Computed values

Q: What does r2SCAN give for 3R-MoS2 in R3m ((0001) biaxial strain, ε = +0.5%)?
A: The calculated direct gap Eg,dir is 1.834 eV.

Task: estimate the rigid-ion Morse (force field) result for ilmenite-type SnMgO3.
Answer: Hill-averaged shear modulus GH 68.83 GPa, isotropic Young's modulus in the Voigt–Reuss–Hill (VRH) scheme 179.1 GPa, elastic tensor component C11 286.3 GPa, elastic tensor component C12 115.6 GPa, elastic tensor component C13 84.18 GPa and elastic tensor component C33 225.6 GPa

Task: estimate the revPBE result for Ti2CaSr2O7 in I4mm (under biaxial strain of +2.25% in the (100) plane, other dimensions fixed).
Answer: hole conductivity effective mass (directional harmonic mean) 1.473 m₀

Q: What does PBEsol give for ordered ZrSi0.5Ge1.5N4 in Cm?
A: The d_avg (Zr site to first-shell neighbours) is 2.107 Å.

Q: What does PET-OMat-S (machine-learned potential) give for In2Cu3Ag3 in Pmm2?
A: The incompressibility is 90 GPa.

Task: estimate the PET-OMat-S (machine-learned potential) result for WVO5 in I4mm.
Answer: atomic volume 18 Å³/atom

Q: What does PBE give for GaB5P6 in P31m?
A: The lowest optical-branch frequency at the BZ center (negative for an imaginary mode) is 159.3 1/cm.

Task: estimate the PBE result for CdSn4S3Te2 in R3m.
Answer: conduction-band effective mass 0.21 m₀

Task: estimate the SevenNet-l3i5 (machine-learned potential) result for hexagonal WSi2 in P6222 (+2.4% biaxial strain in the (0001) plane, other dimensions held).
Answer: lowest optical-branch frequency at the BZ center (negative for an imaginary mode) 85.71 1/cm

Q: What does PBE give for SrMgS2 in R-3m (+2% uniaxial strain along [11-20])?
A: The unit-cell edge length c is 19.47 Å, the theoretical density is 3.216 g/cm3, the average nearest-neighbor distance ⟨dNN⟩ is 2.739 Å, the distance from magnesium to the closest atom in its first coordination shell is 2.668 Å, the distance from Mg to its farthest first-shell neighbor is 2.736 Å and the avg. transverse strain εT is -0.536 %.

Q: What does PET-OMat-S (machine-learned potential) give for Pd2NdAs2 in I4/mmm?
A: The E_f is -0.8 eV per atom.

Q: What does PBEsol give for a sheet of VTaS2Se2 (lattice parameters set to TaNbS2Se2 values)?
A: The spin polarisation in the vicinity of the Fermi level is 17.09 % and the largest local spin magnetic moment μ_spin is 1.020 Bohr magnetons.

Q: What does r2SCAN+D4 give for ordered AlTe0.5Se0.25S0.25 in P3m1 (under 8 GPa pressure)?
A: The atomic volume is 23 Å³/atom.

Task: estimate the PBE result for post-perovskite Ga2O3.
Answer: calculated direct gap Eg,dir 1.560 eV
Experimentally, Ga2O3 (β, C2/m) has a smallest direct gap of 4.9 eV (ARPES).

Task: estimate the r2SCAN result for Zr4AgCu in C2/m.
Answer: DOS within ~0.2 eV of EF 0.608 states/eV per atom

Q: What does PET-OMat-S (machine-learned potential) give for wurtzite AlSb?
A: The atomic volume is 30 Å³/atom.
Experiment gives AlSb (F-43m) a volume of 28.86 Å³/atom (diffraction).